DFT results

Task: estimate the HSE06@PBE result for Sr$_2$ZnN$_2$ (I4/mmm) (+2% equibiaxial strain in (001)).
Answer: calculated smallest direct gap 1.794 eV

Task: estimate the PBEsol result for La2ScAlO6 (P4/mmm) (at 4.5 GPa).
Answer: volume per atom 11.6 Å3/atom

Q: What does LDA give for Ge5S4Se6 (P-3m1) (+2.4% biaxial strain in the (0001) plane)?
A: The DOS within ~0.4 eV of E$_F$ is 0.275 states/eV per atom, the E$_{strain}$ is 9.498 meV atom⁻¹ and the average in-plane stress (tensile positive) is 2.772 GPa.

Task: estimate the LDA result for TaHfN$_2$ (P4/mmm).
Answer: heat of formation -1.72 eV/atom

Q: What does PBEsol give for CrTiNbN$_3$ (P3m1) (+1% equibiaxial strain in (11$\bar{2}$0))?
A: The DOS within ~0.2 eV of E$_F$ is 0.405 states/eV per atom, the DOS spin polarization near E$_F$ is -8.43 %, the largest local spin magnetic moment μ$_{spin}$ is 2.275 Bohr magnetons, the E$_{strain}$ is 3.064 meV atom⁻¹ and the average in-plane stress (tensile positive) is 5.319 GPa.

Q: What does PET-OMAD-S (machine-learned potential) give for a sheet of MoS2 (+1.6% biaxial strain in its plane)?
A: The E$_{strain}$ is 7.245 meV atom⁻¹ and the average in-plane stress (tensile positive) is 2.478 N/m.

Task: estimate the PBEsol result for 4H-silicon.
Answer: frequency of the lowest Γ-point optical mode (negative values denote imaginary frequencies) 84.05 cm^-1

Task: estimate the PBEsol result for thortveitite-type In2Ge2O7 (C2/m) (+2% uniaxial strain along [010]).
Answer: d$_{max}$ from In to its first coordination shell 2.207 angstrom and average transverse strain -0.688 %

Q: What does MACE-MPA-0 (machine-learned potential) give for Fe$_3$CoPd$_3$Ni$_5$ (Pmm2)?
A: The G$_{Hill}$ is 88.00 GPa, the isotropic Young's modulus in the Voigt–Reuss–Hill (VRH) scheme is 227.9 GPa, the Hill-averaged Poisson ratio is 0.295, the polycrystalline longitudinal sound velocity is 5.702 km/s, the speed of sound (shear waves, polycrystal) is 3.076 km/s and the elastic-constant Debye temperature T$_D$ is 440.7 K.

Task: estimate the PBE+D3(BJ) result for Si2N2O (Cmc21) (+1% biaxial strain in the (001) plane).
Answer: calculated smallest direct gap 4.784 eV

Task: estimate the PET-MAD-S 1.6 (machine-learned potential) result for ScTiCN (R3m).
Answer: volume per atom 10.8 Å3/atom

Task: estimate the PET-OMAD-S (machine-learned potential) result for ordered Mg$_{0.75}$Zn$_{0.25}$O (Pm$\bar{3}$m) (applied [001]–[110] shear of +3.6%).
Answer: E$_{strain}$ 5.158 meV atom⁻¹ and shear stress component 4.807 GPa

Q: What does PBEsol give for double perovskite MgLa$_2$TiO$_6$?
A: The shortest La nearest-neighbour distance is 2.381 angstrom and the d$_{max}$ from La to its first coordination shell is 2.777 angstrom.

Q: What does GFN1-xTB (tight binding) give for ordered Sn$_{0.2}$Si$_{0.1}$Ge$_{0.7}$C (C2) (applied [100]–[001] shear of +1.5%)?
A: The CBM effective mass is 0.52 m0.

Q: What does MACE-MPA-0 (machine-learned potential) give for TiO2-II (Pbcn)?
A: The volume per atom is 10.6 Å3/atom.
Experimentally, TiO2 (P42/mnm) has a volume of 10.39 Å³/atom (300 K, diffraction).

Task: estimate the PET-MAD-S 1.6 (machine-learned potential) result for Ti$_2$CS$_2$ (I4/mmm) (remark: doubtful: it includes the strain energy of another functional's geometry).
Answer: heat of formation -0.92 eV/atom